Simulation summary

Calculations on tetragonal Mn4Ni5 [I4/mmm] (under biaxial strain of -1.5% in the (001) plane) with DFT (PBEsol) (remark: not the ground state) yield a cell parameter a of 7.362 Å, a c-axis length of 3.664 Å, a mass per unit volume of 8.585 g/cm³, an average nearest-neighbor distance of 2.405 Å, a shortest bond length from Ni to its first coordination sphere of 2.379 Å and a maximum first-shell bond length around nickel of 2.539 Å. With DFT (r2SCAN), we obtain for rhombohedral Ga5N3P2 [R3m] (under biaxial strain of +3% in the (0001) plane) a cell parameter a of 3.553 Å, a c-axis length of 42.18 Å, a mass per unit volume of 4.890 g/cm³, an average nearest-neighbor distance of 2.058 Å, a shortest bond length from Ga to its first coordination sphere of 1.943 Å and a maximum first-shell bond length around gallium of 2.322 Å. With DFT (r2SCAN), we obtain for Pd2BiTe [P-6m2] a cell parameter a of 4.247 Å, a c-axis length of 5.687 Å, a mass per unit volume of 10.27 g/cm³ and an average nearest-neighbor distance of 2.833 Å. With DFT (r2SCAN), we obtain for hexagonal Ti2PtCuAl2 [P-6m2] (ε_[1-100] = -2.4%, uniaxial) a cell parameter a of 4.275 Å, a c-axis length of 5.545 Å, a mass per unit volume of 7.613 g/cm³, an average nearest-neighbor distance of 2.561 Å, a shortest bond length from Al to its first coordination sphere of 2.460 Å and a maximum first-shell bond length around aluminum of 2.866 Å. With DFT (r2SCAN), we obtain for tetragonal Ag12NiIn3 [P4/mmm] (ε_[001] = -2.4%, uniaxial) a cell parameter a of 4.225 Å, a c-axis length of 15.81 Å, a mass per unit volume of 9.988 g/cm³, an average nearest-neighbor distance of 2.864 Å, a shortest bond length from Ni to its first coordination sphere of 2.752 Å and a maximum first-shell bond length around nickel of 2.988 Å. Calculations on monoclinic CaCdV2O7 [C2] with hybrid DFT (HSE06) yield a cell parameter a of 7.154 Å, a b-axis length of 9.179 Å, a c-axis length of 4.970 Å, a mass per unit volume of 3.824 g/cm³, an average nearest-neighbor distance of 1.800 Å and an interaxial angle β in the conventional cell of 102.8 deg. Calculations on La3BiSe2 [P-3m1] (+1% biaxial strain in the (0001) plane) with DFT (r2SCAN) yield a cell parameter a of 4.502 Å, a c-axis length of 10.72 Å, a mass per unit volume of 6.914 g/cm³, an average nearest-neighbor distance of 3.129 Å, a shortest bond length from Bi to its first coordination sphere of 3.264 Å and a maximum first-shell bond length around bismuth of 3.264 Å. With DFT (r2SCAN), we obtain for CaGaSn [P63/mmc] (at 3 GPa) a cell parameter a of 4.414 Å, a c-axis length of 17.17 Å, a mass per unit volume of 5.240 g/cm³, an average nearest-neighbor distance of 2.825 Å, a shortest bond length from Ca to its first coordination sphere of 2.929 Å and a maximum first-shell bond length around calcium of 3.206 Å. Calculations on trigonal CaRhO6Br [P312] (under biaxial strain of +1.2% in the (0001) plane) with hybrid DFT (HSE06) yield a cell parameter a of 5.071 Å, a c-axis length of 4.979 Å, a mass per unit volume of 4.775 g/cm³, an average nearest-neighbor distance of 1.897 Å, a shortest bond length from Ca to its first coordination sphere of 2.380 Å and a maximum first-shell bond length around calcium of 2.380 Å. Calculations on ScHfN [P-6m2] (at 5 GPa) with DFT (r2SCAN) yield a cell parameter a of 3.131 Å, a c-axis length of 10.54 Å, a mass per unit volume of 8.815 g/cm³, an average nearest-neighbor distance of 2.351 Å, a shortest bond length from N to its first coordination sphere of 2.177 Å and a maximum first-shell bond length around nitrogen of 2.263 Å. With DFT (r2SCAN), we obtain for tetragonal IrAlO4 [I41md] a cell parameter a of 6.270 Å, a c-axis length of 5.979 Å, a mass per unit volume of 8.001 g/cm³, an average nearest-neighbor distance of 1.890 Å, a shortest bond length from Ir to its first coordination sphere of 1.919 Å and a maximum first-shell bond length around iridium of 1.979 Å. Calculations on monoclinic Cu2Ni3Sn2 [Cm] with DFT (r2SCAN) yield a cell parameter a of 11.78 Å, a b-axis length of 3.904 Å, a c-axis length of 4.926 Å, a mass per unit volume of 8.509 g/cm³, an average nearest-neighbor distance of 2.457 Å and an interaxial angle β in the conventional cell of 111.4 deg. With DFT (r2SCAN), we obtain for MoRh6Sn [P4/mmm] (+2% biaxial strain in the (001) plane) a cell parameter a of 3.951 Å, a c-axis length of 7.635 Å, a mass per unit volume of 11.59 g/cm³, an average nearest-neighbor distance of 2.708 Å, a shortest bond length from Mo to its first coordination sphere of 2.680 Å and a maximum first-shell bond length around molybdenum of 2.794 Å. Calculations on tetragonal Hf8Si [I4/mmm] with DFT (r2SCAN) yield a cell parameter a of 9.382 Å, a c-axis length of 4.274 Å, a mass per unit volume of 12.85 g/cm³ and an average nearest-neighbor distance of 3.039 Å. With hybrid DFT (HSE06), we obtain for Ca10N4SeS3 [P1] a cell parameter a of 6.958 Å, a b-axis length of 6.998 Å, a c-axis length of 8.871 Å, a mass per unit volume of 2.779 g/cm³ and an average nearest-neighbor distance of 2.481 Å. Calculations on hexagonal MoReSe4 [P-6m2] with rev-vdW-DF2 yield a cell parameter a of 3.304 Å, a c-axis length of 12.86 Å, a mass per unit volume of 8.169 g/cm³ and an average nearest-neighbor distance of 2.537 Å. With DFT (r2SCAN), we obtain for monoclinic Pt2Sn3 [P21/m] (under biaxial strain of +3% in the (010) plane) a cell parameter a of 6.788 Å, a b-axis length of 3.787 Å, a c-axis length of 9.055 Å, a mass per unit volume of 10.68 g/cm³, an average nearest-neighbor distance of 2.695 Å and a shortest bond length from Pt to its first coordination sphere of 2.674 Å. Calculations on monoclinic CrAuTe4 [P2/m] with DFT (PBEsol) yield a cell parameter a of 5.392 Å, a b-axis length of 4.017 Å, a c-axis length of 7.237 Å, a mass per unit volume of 8.044 g/cm³, an average nearest-neighbor distance of 2.684 Å and an interaxial angle β in the conventional cell of 90.00 deg. As measured, it has a = 5.477, b = 4.017, c = 7.369 Å (monoclinic P2/m, diffraction, on the paper's own axes). Calculations on rhombohedral CsBiSSe [R3m] (under biaxial strain of -1.6% in the (0001) plane) with hybrid DFT (HSE06) yield a cell parameter a of 4.190 Å, a c-axis length of 24.94 Å, a mass per unit volume of 5.950 g/cm³, an average nearest-neighbor distance of 3.029 Å, a shortest bond length from Cs to its first coordination sphere of 3.455 Å and a maximum first-shell bond length around cesium of 3.590 Å. With HSE06+D3, we obtain for triclinic C10H6Cl2N2S2 [P-1] a cell parameter a of 6.326 Å, a b-axis length of 7.548 Å, a c-axis length of 12.49 Å, a mass per unit volume of 1.678 g/cm³, an average nearest-neighbor distance of 1.298 Å and a shortest bond length from N to its first coordination sphere of 1.292 Å. Calculations on C8H6Te2 [P21/c] (at 1 GPa) with HSE06+D3 yield a cell parameter a of 9.531 Å, a b-axis length of 5.784 Å, a c-axis length of 7.964 Å, a mass per unit volume of 2.895 g/cm³, an average nearest-neighbor distance of 1.239 Å and a shortest bond length from H to its first coordination sphere of 1.079 Å. Calculations on BaMgCu2P2 [P-3m1] with DFT (r2SCAN) yield a cell parameter a of 4.067 Å, a c-axis length of 7.827 Å, a mass per unit volume of 5.194 g/cm³, an average nearest-neighbor distance of 2.573 Å, a shortest bond length from Cu to its first coordination sphere of 2.364 Å and a maximum first-shell bond length around copper of 2.364 Å. With DFT (PBEsol), we obtain for tetragonal FeIrPt6 [I4/mmm] (under biaxial strain of +1% in the (001) plane) a cell parameter a of 3.899 Å, a c-axis length of 15.43 Å, a mass per unit volume of 20.09 g/cm³, an average nearest-neighbor distance of 2.698 Å, a shortest bond length from Ir to its first coordination sphere of 2.678 Å and a maximum first-shell bond length around iridium of 2.757 Å. With DFT (r2SCAN), we obtain for corundum-type Ti2O3 [R-3c] a cell parameter a of 5.103 Å, a c-axis length of 13.80 Å, a mass per unit volume of 4.601 g/cm³, an average nearest-neighbor distance of 2.015 Å, a shortest bond length from O to its first coordination sphere of 2.015 Å and a maximum first-shell bond length around oxygen of 2.067 Å. Measurements on it find a = 5.14, c = 13.66 Å (corundum) and a density of 4.56 g/cm³.